First-principles data

1. GeSn$_{3}$O$_{8}$ (#47): rigid-ion Morse (force field) V/N 11.3 Å³ per atom
2. Sr$_{2}$N (strontium subnitride) (#166): GGA-PBE V/N 30.5 Å³ per atom
3. InBP$_{2}$ (#156): PET-OMat-S (machine-learned potential) heat of formation 0.15 eV atom⁻¹
4. GeS$_{2}$ (germanium(IV) sulfide) (#136): PET-OMAD-S (machine-learned potential) heat of formation -0.09 eV atom⁻¹ [experiment: GeS2 (P21/c): formation enthalpy -125 kJ/mol (at 298 K, by fluorine bomb calorimetry)]
5. HfZr2TiO8 (I-4), +1.5% biaxial strain in the (110) plane, other dimensions held: SevenNet-l3i5 (machine-learned potential) energy difference ΔE with respect to the unstrained lattice 4.552 meV/atom, average in-plane stress (tensile positive) 3.983 GPa
6. SnSi11 (C2), on the lattice of GeSi11: GGA-PBE hole effective mass (harmonic mean over directions) 0.218 mₑ
7. β-magnesium arsenide: HSE06@PBE (remark: doubtful: the k-points may have missed a band edge, or a crossing of bands) calculated VBM–CBM gap 1.54 eV [experiment: Mg3As2 (cubic, Ia-3): band gap 2.6 eV]
8. GaInSeTe (#99): GGA-PBEsol (remark: doubtful: the k-mesh, or the interpolation on it, may be too coarse) average DOS within approximately ±0.2 eV of the Fermi level 0.435 states/eV per atom
9. CdPSe$_{3}$, sheet, +4% biaxial strain in its plane: LDA electron affinity 5.06 eV
10. Ti$_{2}$ZrSr$_{3}$O$_{9}$ (#65), -1.5% biaxial strain in the (001) plane: rigid-ion Morse (force field) energy difference ΔE with respect to the unstrained lattice 6.522 meV/atom, average in-plane stress (tensile positive) -5.597 GPa
11. AlGa$_{5}$Sb$_{6}$ (#156): PET-OMat-S (machine-learned potential) V/N 30.1 Å³ per atom
12. TaS$_{2}$ (tantalum(IV) sulfide), sheet: GGA-PBEsol mean nearest-neighbour distance 2.458 Å, thickness between the outermost atoms 3.066 Å, lattice parameter a 3.330 Å, lattice parameter b 5.762 Å, average distance from the Ta site to its 8 nearest neighbors 2.676 Å